In experiments on ZrSe3 (P21/m), the volume is 23.89 Å³/atom (diffraction). Calculations on ZrSe₃ (P2₁/m) with DFT (LDA) yield a volume of 22.5 Å³/atom.
With DFT (LDA), we obtain for ReWS₄ (P6̄m2) (keeping the TaWS₄ lattice) a mean density of states in a window of roughly ±0.2 eV centred on E_F of 0.548 states/eV per atom, a near-E_F spin polarization of 5.11 % and a maximum local spin moment of 0.299 Bohr magnetons.
Calculations on YNbPdZn (Pm) with DFT (PBE) yield a mean density of states in a window of roughly ±0.2 eV centred on E_F of 1.010 states/eV per atom and an avg. Fermi velocity v_F of 1.790 10⁵ m/s.
With DFT (PBEsol), we obtain for Ta₂TiSi₆ (C222) a crystal density of 7.539 g/cm³, an average distance from each atom to its closest neighbor of 2.554 Å, a lattice parameter along the a axis of 4.729 Å, a b-axis lattice constant of 8.220 Å, a unit-cell edge length c of 6.554 Å and an average nearest-neighbor distance at the 10-coordinate Ti site of 2.667 Å.
With PET-MAD-S 1.6 (machine-learned potential), we obtain for ordered W₀.₅Mo₀.₅O₃ (P4/nmm) (remark: without LO-TO splitting) a maximum zone-center phonon frequency (no LO-TO splitting) of 1021 cm⁻¹.
Calculations on CsLi3S2 (P-3m1) (-1% biaxial strain in the (0001) plane) with GW (G0W0 from LDA) yield a theoretical bandgap energy of 4.43 eV.
Calculations on Y₂MoCrO₇ (Imma) with PBE+U yield a volume of 12.2 Å³/atom.
With DFT (PBE), we obtain for InAlS₃ (R32) a lowest ω_opt(Γ) (< 0 if imaginary) of 81.79 cm⁻¹.